compound  symmetry  case  functional  remark  average volume per atom [Å³ per atom]  measured
tetragonal BeInAlS4  I-4, No. 82  -  mBEEF  -  21.2  -
orthorhombic BaPtO3  Cmcm, No. 63  -  DFT-PBEsol  -  13.4  -
cubic MgHfRuAu  F-43m, No. 216  -  DFT-PBEsol  -  16.8  -
monoclinic Y3Tl3S3TeSe2  Cm, No. 8  -  rev-vdW-DF2  -  28.4  -
rhombohedral ordered Ga0.5Al0.5N  R-3m, No. 166  at p = 16 GPa  DFT-PBEsol  -  8.4  -
cubic RhAsTe  P2_13, No. 198  -  MS-B86bl  -  19.6  -
rhombohedral GaN  R3m, No. 160  -  r2SCAN+D4  -  11.3  GaN (P63mc): volume 11.52 Å³/atom (diffraction)
cubic WIr3  Pm-3m, No. 221  -  PET-OMAD-S (machine-learned potential)  -  14.3  WIr3 (P63/mmc): volume 14.35 Å³/atom (diffraction)
rhombohedral Au2Cu3  R-3m, No. 166  -  MACE-MPA-0 (machine-learned potential)  -  15.4  -
tetragonal SrMgAgSn2  I-4m2, No. 119  +3% uniaxial strain parallel to [001]  OFR2  -  26.1  -
V4IBr7  P3m1  -  r2SCAN+D3(BJ)  not the ground state  26.6  -
Pb3Sn2S3Se2  R3m  at 1 GPa  revPBE0+SOC  -  27.2  -
tetragonal YRu2Ge2  I4/mmm, No. 139  -  DFT (LDA)  -  16.9  volume 17.56 Å³/atom (diffraction)
orthorhombic YNi4Ga  Cmmm, No. 65  -  hybrid DFT (HSE06)  -  13.9  -
SrLaAg2Ge2  P-3m1  -  SevenNet-l3i5 (machine-learned potential)  -  25.3  -
trigonal MgZn5O6  P3m1, No. 156  -  DFT (r2SCAN)  -  11.8  -